Calculated properties

Formula & Symmetry & System & Functional & Result & measured \\
\hline
Al2PAs & P3m1 & uniaxial strain ε = -1% along [0001] & GW (G0W0 from PBE) & calculated band gap 2.39 eV & - \\
ZrNbO4 & P-4m2 & -1% (110) biaxial strain & LAK & density of states within about 0.2 eV of the Fermi energy 0.658 states/eV per atom & - \\
Ta2SSe3 & P3m1 & - & PBE+D3(BJ) & density of states within about 0.2 eV of the Fermi energy 0.767 states/eV per atom & - \\
pyrite-type IrO2 & - & +2% (111) biaxial strain & DFT-PBEsol & cell volume per atom 9.8 A^3/atom & unstrained IrO2 (P42/mnm): volume 10.68 Å³/atom (diffraction) \\